At the MACE-MPA-0 (machine-learned potential) level, Ru4Ni3 (space group C2/m, #12) shows an average volume per atom of 12.7 Å3/atom.
According to rVV10, NiO2 (space group R-3m) has an average volume per atom of 10.2 Å3/atom.
At the hybrid DFT (HSE06) level, YLu2Sc3Pd6 (space group Immm) shows an average volume per atom of 19.4 Å3/atom.
At the SevenNet-0 (machine-learned potential) level, SrPdAuAsSb (space group P4/nmm, #129) shows an average volume per atom of 23.6 Å3/atom.
According to DFT (LDA), PdTl2Br6 (space group Fm-3m, #225) has an average volume per atom of 26.8 Å3/atom.
According to MACE-MPA-0 (machine-learned potential), Pd3PtSe8 (space group R-3, #148) has an average volume per atom of 20.3 Å3/atom.
At the PET-OMat-S (machine-learned potential) level, Ni6SnGeSe8 (space group Imm2, #44) shows an average volume per atom of 21.0 Å3/atom.
At the DFT (r2SCAN) level, BaPbAl4O8 (space group Pm) shows an average volume per atom of 14.6 Å3/atom.
At the DFT (r2SCAN) level, ZrPtNi3Pd (space group R3m) shows an average volume per atom of 13.6 Å3/atom.
According to r2SCAN+rVV10, FeTa2S6 (space group C2/m, #12) has an average volume per atom of 19.2 Å3/atom.
At the PET-OMat-S (machine-learned potential) level, Ti2Rh3Cu (space group P-3m1, #164) shows an average volume per atom of 14.2 Å3/atom.
According to SevenNet-0+D3(BJ) (machine-learned potential), ordered ReSe0.5Te1.5 (space group P-1, #2) has an average volume per atom of 23.4 Å3/atom.
At the PET-MAD-S 1.6 (machine-learned potential) level, Sr2Ni2S5O (space group Amm2, #38) (remark: doubtful: it relaxed to a cell whose proportions differ from the given one's by over 8%) shows an average volume per atom of 18.7 Å3/atom.
According to SevenNet-l3i5 (machine-learned potential), BaY2S3 (space group C2/m, #12) has an average volume per atom of 24.4 Å3/atom.
According to PET-MAD-S 1.6+D3(BJ) (machine-learned potential), In3Ga3S2Te4 (space group Cm, #8) has an average volume per atom of 30.6 Å3/atom.
At the DFT (r2SCAN) level, Hf4Pt4ZnCd3 (space group P-1) shows an average volume per atom of 18.2 Å3/atom.
At the r2SCAN+SOC level, Ca2IrZn6 (space group P-3m1, #164) shows an average volume per atom of 17.7 Å3/atom.
At the DFT (r2SCAN) level, Zr2Si (space group I4/mcm, #140) shows an average volume per atom of 19.4 Å3/atom. In the lab, it shows a volume of 19.29 Å³/atom (diffraction).
At the r2SCAN+D3(BJ) level, CuGeO3 (space group P21/c, #14) shows an average volume per atom of 10.1 Å3/atom. When CuGeO3 (Pmma) is measured, the volume is 11.95 Å³/atom (diffraction).
At the DFT (r2SCAN) level, La6BiSe5 (space group C2/m, #12) shows an average volume per atom of 29.9 Å3/atom.
According to rev-vdW-DF2, Ge2SnCl8 (space group C2/m, #12) has an average volume per atom of 27.3 Å3/atom.
At the WC level, HfSnSe2Te2 (space group C2/m, #12) shows an average volume per atom of 28.6 Å3/atom.
At the hybrid DFT (HSE06) level, VCo2B4 (space group Immm, #71) shows an average volume per atom of 7.5 Å3/atom.
According to DFT (r2SCAN), Y2OsNiGe4 (space group Pm, #6) has an average volume per atom of 18.6 Å3/atom.